Computed values

1. Sn₃SiSSe₇ (P1, no. 1): r2SCAN hole mass (harmonic mean over directions) 0.649 m_e, energy of mixing from Sn4SSe7 and Si4SSe7 in the C2 structure 0.773 meV/atom
2. CuI (P3m1, no. 156), two-dimensional (2D) nanosheet, 3 layers: LDA electron affinity 3.05 eV [experimental value: CuI (F-43m): electron affinity = 2.1 eV]
3. ordered Sn₀.₅Si₀.₅O₂(100) slab (P2₁, no. 4), 9.3 Å film: HSE06@PBE ionization potential 9.49 eV
4. Ga2NP (P3m1), S substituting for N (site 1 of 2), 1 in 8: MACE-MPA-0 (machine-learned potential) substitution energy -0.59 eV
5. AuPd₂Mn₃ (Cmmm, no. 65): MACE-MPA-0 (machine-learned potential) (remark: doubtful: it relaxed to a cell whose proportions differ from the given one's by over 8%) lowest optical phonon at the zone centre (negative if imaginary) 65.14 cm⁻¹
6. BN (P6̄m2, no. 187), two-dimensional (2D) nanosheet, 2 layers: r2SCAN+rVV10 theoretical smallest direct gap 5.240 eV [experimental value: BN (hexagonal (layered), P63/mmc): smallest direct gap = 6.42 eV (film, 300 K, photocurrent excitation spectroscopy)]
7. RbCsO₆Cl₂ (R3m, no. 160): PBE static permittivity 5.9
8. TiHfGe₂Si₂(100) slab (C2, no. 5), 4.4 Å film: PBE surface energy 1.25 J/m²